DFT results

Compound, Symmetry, Case, Theory, Theoretical band gap [eV], observed
yttrium selenide fluoride, R-3m, -, PBEsol, 2.64, -
SrHgO2, R-3m, +1.5% biaxial strain in the (0001) plane, HSE06@PBE, 3.88, -
zinc-blende AlP, F-43m, at 1.5 GPa, HSE06, 2.28, AlP (F-43m) at ambient pressure: band gap 2.5 eV (0 K)
cubic cadmium(II) telluride, -, +1% biaxial strain in the (001) plane, WC, 0.54, "unstrained CdTe (F-43m): band gap 1.5 eV (single crystal, 300 K, photoacoustic absorption edge)"
dilithium cyanamide, I4/mmm, at 3 GPa, PBE0, 5.74, -
In3GaP4, P-43m, -, PBE0@PBE, 2.20, "In0.75Ga0.25P (P63mc): band gap 1.6 eV (nanostructure, 10 K, photoluminescence assigned to band-to-band emission)"
D022 titanium trialuminide, -, -0.75% biaxial strain in the (001) plane, LDA, 0.00, "unstrained TiAl3 (phase not stated): band gap 0 eV (metallic, no gap)"
boron nitride, P-6m2, +1.5% biaxial strain in the (0001) plane, PBE0@PBE, 6.28, unstrained BN (P-6m2): optical gap 6.04 eV (deep-UV cryogenic micro-photoluminescence of the exciton)
ordered In0.5Al0.5N, R3m, -, optB86b-vdW, 0.89, "In0.5Al0.5N (alloy, wurtzite, P63mc): optical gap 2.56 eV (film, sputtered on sapphire, degenerate n-type 10^20-10^21 cm-3, Burstein-Moss shifted)"
Nb2RuC, P63/mmc, -, AM05, 0.00, -
Na2O, Fm-3m, "-3% uniaxial strain along [001], other dimensions held", GW (G₀W₀@PBE), 3.81, -
InBNAs, R3m, on the lattice of InBNP, PBEsol, 0.00, -
antifluorite dilithium selenide, -, -, PBEsol, 2.81, -
wurtzite zinc monoxide, P63mc, -, r²SCAN, 1.24, band gap 3.35 eV (300 K)
B1 lanthanum monoantimonide, -, -, LDA (VWN), 0.00, "band gap 0 eV (NaCl type, a metal, no gap)"
B1 calcium monotelluride, -, -3% biaxial strain in the (111) plane, HSE06, 1.96, unstrained CaTe (Fm-3m): optical gap 4.1 eV